DFT results

Task: estimate the SevenNet-l3i5 (machine-learned potential) result for Hf2AlCsS5O [Amm2].
Answer: lowest zone-centre optic mode frequency (negative when imaginary) 12.45 cm⁻¹

Q: What does GGA-PBE give for ordered Hf0.4Zr0.6O2 [I4/mmm] ((001) biaxial strain, ε = +1.5%)?
A: The average volume per atom is 11 Å³ per atom.

Q: What does GGA-PBEsol give for PtRh [R-3m] (+1.6% biaxial (0001) strain at constant perpendicular cell length)?
A: The lowest zone-centre optic mode frequency (negative when imaginary) is 123.0 cm⁻¹.

Task: estimate the GGA-PBEsol result for K2MnCoF6 [P4/mmm] (+2.4% uniaxial strain along [100], other dimensions held) (remark: not the ground state).
Answer: net spin moment 0.8 μB/atom

Task: estimate the PET-OMat-S (machine-learned potential) result for Pd4S (tetrapalladium sulfide) [P-421c].
Answer: average volume per atom 15 Å³ per atom

Q: What does TPSS give for Sn2MgTeO6 [Fm-3m]?
A: The average volume per atom is 13 Å³ per atom.

Task: estimate the r²SCAN result for LiAlO2 (lithium aluminium oxide) [R3m].
Answer: total energy with respect to the P3m1 structure -167.6 meV atom⁻¹

Task: estimate the MACE-MPA-0 (machine-learned potential) result for Al4P2AsSb [R3m].
Answer: GH 34.13 GPa, modulus of elasticity (Hill average) 89.56 GPa, elastic stiffness constant C11 132.3 GPa, elastic stiffness constant C12 56.07 GPa, elastic stiffness constant C13 49.44 GPa and elastic stiffness constant C33 139.9 GPa

Q: What does PBE+D3 give for SiO2 [P6222]?
A: The total energy with respect to the C2221 structure is -0.21 meV atom⁻¹.

Task: estimate the SCAN result for TaTe4 (tantalum tetratelluride) [P4/mcc].
Answer: average volume per atom 29 Å³ per atom
When TaTe4 (P4cc) is measured, the volume is 28.89 Å³/atom (diffraction).

Task: estimate the GGA-PBE result for LaN3O6 [R3m] (-1.2% biaxial strain in the (0001) plane).
Answer: theoretical min. direct gap 2.330 eV

Q: What does revPBE give for GaBP2 [P-4m2]?
A: The elastic stiffness constant C33 is 205.3 GPa and the elastic stiffness constant C44 is 91.06 GPa.